Calculated properties

We ran Boltzmann equation in r2SCAN+rVV10 on ordered Mg₀.₂₅Cd₀.₇₅S [Pmn2₁] (temperature: 300) and found that its orientation-averaged phonon thermal conductivity at room temperature from r²SCAN Boltzmann transport calculations is 5.80 W m⁻¹ K⁻¹, its κ_lat along the lowest-conductivity axis (T = 300 K, BTE, r²SCAN) is 5.50 W m⁻¹ K⁻¹, its highest-to-lowest directional ratio of lattice thermal conductivity κl at room temperature obtained by solving the BTE with r2SCAN force constants is 1.11 and its average frequency-normalised phonon broadening at room temperature from r2SCAN including dispersion interactions is 1.3 %.

We ran r2SCAN on Hf₂ZrGe₂ [P4/mbm] and found that its CIELAB a* − b* is -3.9.

When ScAl3N4 [Cm] is calculated with DD-RSH-CAM, the calculated energy gap is 5.64 eV.

When SnClF [Pnma] is calculated with HSE06, the calculated energy gap is 4.22 eV.

When ZrGe2O6 [P-31m] is calculated with r2SCAN, the εs is 20.7.

When chalcopyrite ZnSiAs₂ is calculated with r2SCAN, the aa component of the lattice thermal conductivity tensor at room temperature (BTE with r2SCAN force constants) is 22.65 W m⁻¹ K⁻¹, the b-axis lattice thermal conductivity at room temperature from the Boltzmann transport equation with r2SCAN is 22.65 W m⁻¹ K⁻¹, the κL along c at room temperature (r2SCAN-BTE) is 20.78 W m⁻¹ K⁻¹, the phonon MFP at 50% of cumulative κL at room temperature from the Boltzmann transport equation with r2SCAN is 255.2 nm, the isotopically pure average lattice thermal conductivity at room temperature (r2SCAN, BTE) is 22.90 W m⁻¹ K⁻¹ and the four-phonon (4ph) share of scattering among the phonons responsible for heat transport at room temperature from the Peierls–Boltzmann equation in r2SCAN is 9.6 %. Measurements on it find a thermal conductivity of 14 W/(m K) (298 K) and a thermal conductivity of 14 W/(m K) (300 K).

We ran r2SCAN on Sc₅Ga₂O₂ [Imma] and found that its compression modulus is 95 GPa.

When La₃MoO₆ [R-3] is calculated with r2SCAN+U, the frequency of the lowest-lying optic mode at the zone centre is 81 cm⁻¹.

We ran AMSET without the carriers' screening of phonons (r2SCAN's bands fitted to HSE06's, with spin-orbit coupling) on Cu₂BeSiS₄ [I-42m] and found that its n-type carrier mobility at 600 K computed with AMSET is 36 cm²/(V s), its AMSET power factor at 600 K and optimal electron doping is 27.9 μW/(cm K²), its S (AMSET, ne = 10¹⁹ cm⁻³, T = 600 K) is -447 uV/K, its zT_max (n-type, 600 K, assumed κ_lat) is 0.85, its μe (AMSET, 600 K, second-best axis) is 49 cm²/(V s) and its polar optical phonon scattering rate of electrons in the pure crystal at 600 K is 65.4 per ps.

We ran r2SCAN+U on Cu₇Mn₁₁O₂₄ [P1] and found that its maximum magnetic moment on an individual atom is 3.41 μB, its μ_0M_s is 0.96 T, its Fermi-level spin polarization magnitude is 100 % and its energy advantage of parallel spin alignment over the best alternative arrangement is -8 meV per magnetic atom.

We ran PBEsol with the coupling to phonons on BaCa₆Mg₆ [Immm] and found that its Sommerfeld coefficient is 42.42 mJ/(mol K²).

We ran HSE06 on Bi₂NiO₆ [P4₂/mnm] and found that its maximum IR mode intensity calculated with HSE06 is 1992 km/mol per formula unit, its HSE06 total integrated infrared absorption intensity per unit volume is 58.53 km/mol per Å³, its HSE06 IR intensity ratio I_max/ΣI is 30 % and its ω_max(Γ) in HSE06 without LO-TO splitting is 702 cm⁻¹.

When InO [I4/mmm] is calculated with r2SCAN+rVV10, the mean atomic volume is 18.0 Å³/atom.

We ran HSE06 on Sr₃Ga₄O₉ [P-1] and found that its calculated lowest direct bandgap is 4.70 eV and its calculated band gap with SOC is 4.64 eV.

We ran r2SCAN on ZrTi₂Ni [Cmcm] and found that its mean atomic volume is 16.9 Å³/atom.

We ran r2SCAN on Bi₂Ge₃O₉ [P6₃/m] and found that its compression modulus is 50 GPa.

When Sr₂NI [R-3m] is calculated with BSE on r2SCAN, the linear dichroism in N K-edge XAS is 1.43 Mb and the Bethe-Salpeter exciton binding energy Eb of the first N 1s absorption peak is -0.6 eV.

When MgCN₂ [R-3m] is calculated with DD-RSH-CAM, the calculated energy gap is 6.69 eV.

We ran r2SCAN on the (010) surface of Rh8Zn5B4 [Cmmm] and found that its work function φ is 4.04 eV.

When the (001) surface of Pr2Ni [C2/m] (no spin) is calculated with r2SCAN, the work function φ is 2.76 eV.

When AgZnInSe₃ [Cm] is calculated with r2SCAN, the ρ_calc is 5.55 g/cm^3, the energy relative to competing phases is 19 meV atom⁻¹ and the E_coh is 3.01 eV/atom.

We ran r2SCAN+rVV10 with independent particles and HSE06's gap, at long wavelengths on orthorhombic Sr2Si [Pnma] and found that its static birefringence Δn (IPA) is 0.039 and its static refractive index in the independent-particle approximation is 3.54.

When BiCu₇O₁₂ [Im-3] is calculated with r2SCAN+U (remark: without LO-TO splitting), the top zone-centre optical mode is 616 cm⁻¹.

When Al₄GeS₇ [Pmn2₁] is calculated with r2SCAN (remark: without LO-TO splitting), the top zone-centre optical mode is 550 cm⁻¹.